Calculations on SrCo2As2 in #139 with DFT (PBE) yield a unit cell dimension a of 3.978 Å and a length of lattice vector c of 11.63 Å. In experiments on SrCo2As2 (I4/mmm), a = 3.955 Å (single crystal, single-crystal XRD).
With r2SCAN meta-GGA, we obtain for nitrogen at the oxygen position (site 3 of 5) in Sc2GeSiO7 in #8 (N doping level: 4.76%) a cell spin magnetic moment of 1 μB and a maximum site-projected spin moment of 0.580 μB.